Calculated properties

SnGe in P6₃mc, (101̄0) face, 3.7 Å film with H-terminated surfaces by DFT-PBEsol -> computed electronic band gap 1.3 eV
GaAlO₃ in R3̄ by HSE06@PBE -> computed electronic band gap 5.5 eV [expt.: GaAlO3 (alloy, R-3c): band gap 6.45 eV (film, XPS energy-loss onset)]
TiVGeSi₃ in C2 by WC -> computed electronic band gap 0.0 eV
LiSi₂N₃ in Cmc2₁, (110) face, 4.6 Å slab by DFT-PBEsol -> computed electronic band gap 3.3 eV [expt.: bulk LiSi2N3 (Cmc21): optical gap 6.4 eV (the energy of exciton creation, at an unstated temperature, by diffuse reflectance)]
TlAlPAs in P3m1 by DFT-PBE -> computed electronic band gap 0.0 eV
Ge2TeSe, sheet by DFT-HSE06 -> computed electronic band gap 1.3 eV
3C-silicon carbide by DFT-HSE06 -> computed electronic band gap 2.3 eV [expt.: band gap 2.4 eV (cubic 3C zincblende)]
rutile-type calcium bromide, (001) face, 4.4 Å slab by DFT-PBEsol -> computed electronic band gap 5.1 eV
1T-palladium ditelluride by DFT-r2SCAN -> computed electronic band gap 0.0 eV [expt.: band gap 0 eV (C6, a metal, no gap)]
BAs (boron arsenide) in P6̄m2 by rev-vdW-DF2 -> computed electronic band gap 0.5 eV [expt.: BAs (cubic (zinc blende), F-43m): band gap 1.82 eV (single crystal, 300 K, UV-visible absorption)]
KLiTa₂O₆ in R3 by DFT-PBE -> computed electronic band gap 3.0 eV
bismite (bismuth oxide), (010) face, 4.0 Å slab by PBE+D4 -> computed electronic band gap 3.1 eV [expt.: bulk Bi2O3 (α, monoclinic, P21/c): band gap 2.8 eV]